Calculated properties

1. Na5In2Ga3O10 (space group P-1): hybrid DFT (HSE06) calculated minimum vertical gap between the valence and conduction bands 4.38 eV, calculated band gap with SOC 4.29 eV
2. TaWFeCoGeSi (space group Pmm2): DFT (r2SCAN) calculated band gap E_g 0.20 eV
3. chalcopyrite magnesium germanium phosphide: DFT (r2SCAN) heat of formation -0.40 eV atom⁻¹
4. Cu3WO6 (space group Pa-3): hybrid DFT (HSE06) calculated band gap E_g 3.42 eV
5. beta-GaAlO3: DFT (r2SCAN) volume per atom 10.0 Å³ per atom
6. Na3LiSn2O6 (space group C2/m): DFT (r2SCAN) calculated band gap E_g 3.63 eV
7. CaAl2ThO6 (space group Pmma): DFT (r2SCAN) volume per atom 10.5 Å³ per atom
8. MoTc2Si (space group Fm-3m): revTPSS net magnetization 0.00 μB/atom
9. wurtzite cadmium telluride (space group P6_3mc): DD-RSH-CAM with spin-orbit coupling calculated band gap E_g 1.72 eV; vs observed: CdTe (wurtzite, P63mc): band gap = 1.53 eV (nanostructure, micro-photoluminescence)
10. Ga3F8 (space group I4/mmm): DFT (r2SCAN) heat of formation -2.76 eV atom⁻¹
11. BaLa2CdSe5 (space group I4/mcm): r²SCAN+rVV10 net magnetization 0.00 μB/atom
12. BiNi2O2(PO4) (space group Cmcm): r²SCAN+U site magnetic moment (max.) 1.69 Bohr magnetons, volume magnetization μ_0M 0.00 T, energy of the lowest non-ferromagnetic order relative to the ferromagnetic state -12 meV per magnetic atom
13. InAl2As3 (space group Pmn2_1): hybrid DFT (HSE06) calculated band gap E_g 1.14 eV
14. CuBe7Zn4 (space group R3m): DFT (r2SCAN) G-modulus 86 GPa, E 209 GPa
15. BiPtTe (space group P2_1/m): r²SCAN+D4 volume per atom 26.1 Å³ per atom
16. Ba2Fe2As4O11 (space group I4/mcm): r²SCAN+U bulk modulus B_0 65 GPa
17. TlRh3O6 (space group Cmcm): DFT (r2SCAN) G-modulus 25 GPa, E 65 GPa
18. Ru7RhSi8 (space group Pm-3m), hydrogen interstitial (H_i): DFT (r2SCAN) single-atom hydrogen binding energy in the host -1.72 eV, excess volume of the cell with one added H atom over the pristine cell 4.0 Å3, net spin moment change of the simulation cell after inserting one hydrogen atom 0.00 Bohr magnetons
19. RbSc3Ta2W2O16 (space group C2/c): hybrid DFT (HSE06) volume per atom 12.7 Å³ per atom
20. Hg2SiO4 (space group Fddd): DFT (r2SCAN) D_calc 8.20 g/cm^3, E_compound − E_competing phases 15 meV per atom, cohesive energy E_c 3.93 eV atom⁻¹
21. CaYGe3 (space group P21/m): DFT (r2SCAN) net magnetization 0.00 μB/atom
22. inverse spinel magnesium aluminate (space group P4_122), substitutional germanium impurity at the aluminum site (Ge_Al): the study of a defect in HSE06 (with r²SCAN's lattice and size correction) donor ionisation energy E_C − E_D calculated with HSE06 1.93 eV, defect acceptor ionization energy E_A − E_V calculated with HSE06 5.12 eV, HSE06 ionization energy of the deepest defect level, measured from the nearer band edge 1.93 eV
23. o-yttrium manganite: r²SCAN+U site magnetic moment (max.) 3.35 Bohr magnetons, volume magnetization μ_0M 0.82 T, energy of the lowest non-ferromagnetic order relative to the ferromagnetic state 4 meV per magnetic atom; vs observed: ordered moment = 3.1 μB (orthorhombic, for Mn, helical magnetic structure, neutron diffraction); YMnO3 (hexagonal, P63cm): saturation moment per atom = 0.04 μB (in a saturating field, average per Mn over oxygen-deficient strained film on Al2O3 with coexisting ferromagnetic and antiferromagnetic regions, SQUID magnetometry)
24. Hf5In2B8 (space group R-3m): DFT (r2SCAN) net magnetization 0.00 μB/atom